Computed values

formula & symmetry & system & functional & remark & result & measured \\
\hline
orthorhombic Ge1 O8 Si1 Sn2 & Pmmm, orthorhombic & under biaxial strain of +1% in the (100) plane & DFT-PBE & - & orientationally averaged effective hole mass (harmonic average) 1.673 mₑ; E(ε) − E(0) 1.654 meV atom⁻¹; mean in-plane stress (negative in compression) 2.740 GPa & - \\
tetragonal Lu1 O4 Ta1 & P-4m2, tetragonal & pressure: 3 GPa & PET-OMAD-S (machine-learned potential) & - & volume per atom 10.9 A^3/atom & Lu1 O4 Ta1 (P2/c) at ambient pressure: volume 11.92 Å³/atom (diffraction) \\
tetragonal N5 Nb2 Ti3 & I4/mmm, tetragonal & +1% [100] uniaxial strain & rSCAN & - & DOS near EF (about ±0.2 eV) 0.444 states/eV per atom & - \\
monoclinic Ta1 W1 & P2/m, monoclinic & +1% [100] uniaxial strain & WC & - & DOS near EF (about ±0.2 eV) 0.748 states/eV per atom & - \\
cubic In1 N1 & F-43m, cubic & - & PW91 & - & calculated electronic band gap 0.00 eV & band gap 0.61 eV (zincblende, direct) \\
monoclinic Ge1 Hf2 Si3 V2 & Pm, monoclinic & - & DFT-PBEsol & doubtful: it includes the strain energy of another functional's geometry & heat of formation -0.55 eV/atom & - \\
wurtzite SiGe & P6_3mc, hexagonal & -3% [11-20] uniaxial strain & PW91 & - & E(ε) − E(0) 9.552 meV atom⁻¹; uniaxial normal stress (compression negative) -4.698 GPa & - \\
Bi2 Se2 Te1 & - & two-dimensional structure, strained -0.8% along both in-plane axes & DFT (LDA) & - & E_vac − E_VBM 6.03 eV & - \\